Simulation summary

With DFT (PBE), we obtain for Sr2Mn14In3 [R-3] a formation energy from the elements of 0.3 eV per atom. Calculations on TaNbO4 [P2_1/c, #14] (+3% uniaxial strain parallel to [100]) with DFT (PBEsol) yield a volume per atom of 12 A^3/atom. With DFT (PBEsol), we obtain for Cd3Zn3SSe5 [P3m1, #156] a volume per atom of 25 A^3/atom. With PBE+D3(BJ), we obtain for Ta4RuS8 [P-3m1] (+3% biaxial strain in the (0001) plane) a density of states N(E) averaged over approximately EF ± 0.4 eV of 0.477 states/eV per atom, an E_strain of 25.94 meV atom⁻¹ and an average in-plane stress (σxx + σyy)/2 (tensile > 0) of 7.851 GPa. Calculations on corundum-type indium oxide [R-3c, #167] (under biaxial strain of +3.6% in the (0001) plane) with PW91 yield a volume per atom of 14 A^3/atom. When unstrained In2O3 (R-3c) is measured, the volume is 12.61 Å³/atom (diffraction). Calculations on W2Ti2SeSTe6 [Pm, #6] (under biaxial strain of +0.75% in the (001) plane) with rev-vdW-DF2 yield a distance from tellurium to the furthest atom in its first coordination sphere of 2.813 Å and a lattice strain Δd/d0 of the (001) planes of -0.522 %. Calculations on Ga5As3Sb2 [R3m, #160] (under biaxial strain of +2.4% in the (11-20) plane) with DFT (PBEsol) yield a unit-cell parameter a of 4.202 Å, a unit-cell parameter c of 51.76 Å, a mass density of 5.242 g/cm³, an average nearest-neighbor distance of 2.528 Å, a shortest As–X distance (X in the first shell) of 2.482 Å and a distance from arsenic to the furthest atom in its first coordination sphere of 2.558 Å. Calculations on scandium thiophosphate [I-4, #82] with r2SCAN meta-GGA (remark: doubtful: it relaxed to a cell whose proportions differ from the given one's by over 8%) yield a volume per atom of 24 A^3/atom. With DFT (PBE), we obtain for a sheet of HfWS2Se2 (remark: doubtful) a WF of 5.5 eV. With r2SCAN meta-GGA, we obtain for ThCr2Si2-type LaCo2P2 [I4/mmm, #139] (alternating spin-up and spin-down (100) planes) a density of states N(E) averaged over approximately EF ± 0.4 eV of 0.737 states/eV per atom and a largest on-site spin moment of 0.000 μB. In the lab, LaCo2P2 (tetragonal, I4/mmm) shows an ordered moment of 0.4 μB (for Co). Calculations on PbCl2-type barium iodide with PBEsol+D3(BJ) yield a volume per atom of 39 A^3/atom. Experiment gives it a volume of 42.18 Å³/atom (diffraction). Calculations on Sc3AlN4 [R-3m] (+1% uniaxial strain along [11-20]) with DFT (PBEsol) yield a unit-cell parameter c of 30.16 Å, a mass density of 4.292 g/cm³, an average nearest-neighbor distance of 2.167 Å, a shortest Sc–X distance (X in the first shell) of 2.207 Å, a distance from scandium to the furthest atom in its first coordination sphere of 2.224 Å and a ⟨ε⊥⟩ of -0.204 %.